crystal & space group & system & method & remark & result & measured \\
\hline
SnGe2O6 & P42/mnm & - & r²SCAN & - & net magnetization 0.00 Bohr magnetons per atom & - \\
ZrIr & Cmcm & (101) surface & r²SCAN & - & vacuum work function 3.89 eV & - \\
Sn4SF6 & R3 & - & r2SCAN+rVV10 & - & mean atomic volume 18.8 Å³/atom & - \\
X2-Lu2SiO5 & C2/c & - & HSE06 & - & calculated bandgap energy 6.25 eV & optical gap 6.6 eV (8 K) \\
PbZn2O4 & P4122 & Li on Zn's site & r2SCAN+rVV10, against HSE06's band edges & - & donor transition level below the conduction band minimum 1.24 eV; acceptor level above the VBM 0.71 eV; depth of the deepest CTL from the closest band edge 0.71 eV & - \\
Sc3Ti3N5 & P21/c & - & r²SCAN & - & ΔH$_f$ -1.92 eV atom⁻¹ & - \\
O$_7$Pa$_2$Sr$_2$ & P2$_1$, No. 4 & - & r²SCAN & - & ΔH$_f$ -3.65 eV atom⁻¹ & - \\
Al$_2$As$_2$Ca$_3$Se$_2$(01-15) & R-3m, No. 166 & - & r2SCAN+rVV10 & - & γ$_{surf}$ 0.79 J m-2 & - \\
magnesium metasilicate post-perovskite & - & - & r²SCAN & - & bulk modulus K 225 GPa & bulk modulus 205.4 GPa (post-perovskite, zero-pressure value from equation-of-state fit to high-pressure data, laser-heated diamond anvil cell) \\
As$_2$BaK$_2$Li$_2$NiS$_2$ & Pmma, No. 51 & neutral sulfur vacancy & r²SCAN & - & M$_{tot}$(with vacancy) − M$_{tot}$(pristine) 0.00 μ_B & - \\
Bi$_2$La$_3$Se & P-3m1, No. 164 & - & r2SCAN+rVV10 & - & ΔH$_f$ -1.61 eV atom⁻¹ & - \\
ZrGa2 & Cmmm & (100) surface & the study of adsorption in HSE06+D4 (starting from r2SCAN's structures) & - & HSE06+D4 adsorption energy of hydrogen -0.14 eV; HSE06+D4 adsorption energy of nitrogen -0.81 eV; hydrogen adsorption energy minus nitrogen adsorption energy using HSE06 with the D4 dispersion correction 0.67 eV & - \\
Lu7HfW11SbO48 & P1 & - & r²SCAN & - & calculated bandgap energy 4.40 eV & - \\
CuAu-type copper gallium sulfide(112) & - & - & r2SCAN+rVV10 & - & γ$_{surf}$ 0.70 J m-2 & - \\
Cu$_2$Se$_3$Si & P1, No. 1 & interstitial hydrogen atom & r2SCAN, against HSE06's band edges & - & donor transition level below the conduction band minimum 0.85 eV; acceptor level above the VBM 0.38 eV; depth of the deepest CTL from the closest band edge 0.38 eV; E$_f$(H_i⁺, E$_F$ = E$_{VBM}$) 1.28 eV & - \\
Al$_{24}$HMo$_9$ & Cm, No. 8 & nonmagnetic calculation & r²SCAN & - & ΔH$_f$ -0.35 eV atom⁻¹ & - \\
Cu2CdSiS4 & I-4 & - & r2SCAN+rVV10 & - & mean atomic volume 18.9 Å³/atom & Cu2CdSiS4 (Pmn21): volume 19.24 Å³/atom (diffraction) \\
AgInS$_4$Zr(110) & P4$_1$22, No. 91 & slab: large & the study of adsorption in HSE06+D4 (starting from r2SCAN+rVV10's structures) & - & HSE06-D4 adsorption energy of CO -0.66 eV & - \\
Bi$_2$HgTa$_5$ & P4/mmm, No. 123 & - & r²SCAN & - & bulk modulus K 55 GPa & - \\
MnO$_6$Ti$_2$ & I4$_1$/amd, No. 141 & - & r²SCAN & - & mass density 4.13 g/cm3; cohesive energy 6.14 eV atom⁻¹ & - \\
Hf$_2$O$_5$Pb & P-1, No. 2 & - & r²SCAN & - & mean atomic volume 13.7 Å³/atom & - \\
Cu2O & Pbcm & - & r2SCAN+U+rVV10 & - & mass density 6.29 g/cm3; energy relative to the most stable decomposition products 44 meV/atom & Cu2O (phase not stated): density 6 g/cm³ (cubic crystals) \\
FHfN & P4/mmm, No. 123 & - & r2SCAN+rVV10 & - & G 116 GPa; Young's modulus E 295 GPa & - \\
pyrochlore In$_2$O$_7$Ru$_2$(111) & - & - & r²SCAN & may be polar & γ$_{surf}$ 1.27 J m-2 & - \\
Bi3SbTe2 & C2/c & - & r2SCAN+rVV10 & - & mean atomic volume 32.6 Å³/atom & - \\
sodium calcium orthosilicate & P2$_1$3, No. 198 & - & r²SCAN & - & calculated smallest direct band-gap energy E$_g$,dir 3.94 eV & - \\
La4Ti3O12 & R-3 & - & r2SCANh & - & ΔH$_f$ -3.69 eV atom⁻¹ & - \\
CeHf$_6$N$_9$ & R-3, No. 148 & - & HSE06 & - & electronic band gap at the HSE06 level 1.12 eV & - \\
perovskite-type BRh$_3$Y & - & neutral yttrium vacancy & r²SCAN & - & M$_{tot}$(with vacancy) − M$_{tot}$(pristine) -3.2 μ_B & - \\
Bi$_{17}$CmSb$_6$Se$_{36}$ & Pm, No. 6 & - & r2SCAN+rVV10 & - & mass density 6.98 g/cm3; energy relative to the most stable decomposition products 26 meV/atom; cohesive energy 3.13 eV atom⁻¹ & - \\
CrO$_6$SbSn & P4$_2$nm, No. 102 & - & r²SCAN & - & G 110 GPa; Young's modulus E 283 GPa & - \\
Cu3MoAsSe3 & I-43m & - & r²SCAN & - & net magnetization 0.00 Bohr magnetons per atom & - \\